Computed values

Task: estimate the MACE-MPA-0 (machine-learned potential) result for MgLu4Pd2Zn (R-3m) (+1.2% biaxial strain in the (0001) plane).
Answer: volume 22 Å³/atom

Task: estimate the SCAN result for SrLaNiO4 (Cmcm).
Answer: density of states within about 0.4 eV of the Fermi level 0.165 states/eV per atom

Q: What does DFT (LDA) give for antifluorite Li2Te (Fm-3m)?
A: The mean electron mass is 0.36 m_e.

Q: What does DFT-PBEsol give for HfMoFe2Sb2 (R3m)?
A: The calculated band gap is 0.4 eV.

Q: What does PET-OMat-S (machine-learned potential) give for Ca2PbTiO6 (I4/m)?
A: The volume is 13 Å³/atom.

Experiment gives Ge (Fd-3m) a volume of 22.64 Å³/atom (298 K, diffraction).
Q: What does SevenNet-0 (machine-learned potential) give for simple cubic Ge?
A: The volume is 20 Å³/atom.

Q: What does PBE+D3 give for the magnesium zinc selenide MgZn2Se3 (Imm2, No. 44)?
A: The mean electron mass is 0.13 m_e.

Experimentally, Ti3TlC (Pm-3m) has a = 4.209 Å (cubic antiperovskite).
Task: estimate the DFT-PBEsol result for antiperovskite Ti3TlC.
Answer: lattice constant a 4.208 Å, density 8.025 g/cm³ and mean distance to the nearest neighbour 2.278 Å

Q: What does DFT-PBE give for SiAl2 (P-3m1)?
A: The density of states within about 0.2 eV of the Fermi level is 0.403 states/eV per atom and the mean Fermi velocity is 13.21 10⁵ m/s.

Task: estimate the DFT-PBE result for Ta2NbPO10 (Pmm2, No. 25) (at the lattice parameters of Ta2NbVO10).
Answer: calculated band gap 0.3 eV

Task: estimate the DFT-PBE result for Ga2AlN3 (P3m1) (+2.4% biaxial strain in the (10-10) plane).
Answer: energy relative to the unstrained cell 14.60 meV/atom and mean in-plane stress, positive in tension 8.430 GPa

Q: What does PET-OMAD-S (machine-learned potential) give for CdHgSSe (P3m1, No. 156)?
A: The shear modulus (Hill average) is 14.38 GPa, the Young's modulus (Hill average) is 39.66 GPa, the elastic constant C11 is 75.19 GPa, the elastic constant C12 is 48.99 GPa, the elastic constant C13 is 38.49 GPa and the elastic constant C33 is 88.17 GPa.

Task: estimate the DFT-PBE result for the dysprosium nickel phosphide DyNi4P12 (Im-3, No. 204).
Answer: lattice constant a 7.902 Å

Task: estimate the rev-vdW-DF2 result for MgGeO2 (Cmc21, No. 36) (+1.5% strain applied along the [010] axis).
Answer: hole mass (harmonic mean over directions) 0.992 m_e, energy relative to the unstrained cell 0.487 meV/atom and uniaxial stress, positive in tension 1.051 GPa

Task: estimate the DFT-PBE result for BaSrRuPbO6 (I-4, No. 82).
Answer: volume 15 Å³/atom

Task: estimate the rev-vdW-DF2 result for TaNbS4 (P-6m2).
Answer: lowest optical phonon at the zone centre (negative if imaginary) 27.68 cm⁻¹

In the lab, unstrained WSe2 (P63/mmc) shows a volume of 20.26 Å³/atom (diffraction).
Q: What does GFN1-xTB (tight binding) give for 2H-WSe2 (P63/mmc) (-3% biaxial strain in the (0001) plane)?
A: The volume is 18 Å³/atom.

Task: estimate the DFT-PBE result for HfTi7Si7Ge (Pm, No. 6) (+4.5% equibiaxial strain in (001)).
Answer: calculated band gap 0.0 eV

Task: estimate the DFT-PBEsol result for La2CoCuSb4 (P-4m2) (-1.5% biaxial strain in the (001) plane).
Answer: lattice constant a 4.319 Å, lattice constant c 10.09 Å, density 7.831 g/cm³, mean distance to the nearest neighbour 2.856 Å, shortest distance from La to its first shell of neighbours 3.241 Å and longest distance from La to its first shell of neighbours 3.849 Å

Q: What does mBJ give for the lutetium niobium oxide LuNbO4 (P-4m2, No. 115) (at 16 GPa) (remark: doubtful)?
A: The mean electron mass is 0.86 m_e.

Q: What does DFT (LDA) give for Hg2ClI (I4mm, No. 107)?
A: The energy of formation is -0.6 eV/atom.

Task: estimate the LDA (VWN) result for the titanium bismuth iron oxide TiBiFe2O6 (R3, No. 146).
Answer: density of states within about 0.2 eV of the Fermi level 0.821 states/eV per atom, spin polarisation near the Fermi level 12.06 % and largest spin moment on one atom 3.414 μB

Experimentally, Ti (P63/mmc) has a shear modulus of 43 GPa (approximate). Experimentally, Ti (hcp, P63/mmc) has a Young's modulus of 110 GPa.
Task: estimate the revPBE result for fcc Ti.
Answer: density of states within about 0.2 eV of the Fermi level 1.771 states/eV per atom, mean Fermi velocity 3.249 10⁵ m/s, shear modulus (Hill average) 33.48 GPa, Young's modulus (Hill average) 91.08 GPa, elastic constant C11 126.6 GPa and elastic constant C12 99.60 GPa

Q: What does DFT-PBEsol give for SnSi3O8 (C2, No. 5) (at 10 GPa)?
A: The hole mass (harmonic mean over directions) is 2.003 m_e.